Computed values

CsCl-type NiMn, +4.5% uniaxial strain along [001]; LAK; V/N: 13 A^3/atom [experiment: unstrained NiMn (Pm-3m): volume 13.23 Å³/atom (diffraction)]
Ca2Ga3Ge (Cm); r²SCAN; V/N: 21 A^3/atom
Ag2CdSnS4 (Pm), +1.5% uniaxial strain along [100]; GGA-PBEsol; V/N: 24 A^3/atom
ordered In0.5Al0.25Ga0.25P0.5Sb0.5 (Pm); GGA-PBEsol; V/N: 27 A^3/atom
TaNb5N6 (P-62m); PET-OMat-S (machine-learned potential); V/N: 11 A^3/atom
LiAg2Ga3O6 (C2/m); r²SCAN+D4; V/N: 12 A^3/atom
B4PAs2Sb (R3m); SevenNet-l3i5 (machine-learned potential); V/N: 14 A^3/atom
AuCu2SbS4 (I-42m), +2% uniaxial strain along [001]; PET-MAD-S 1.6 (machine-learned potential); V/N: 21 A^3/atom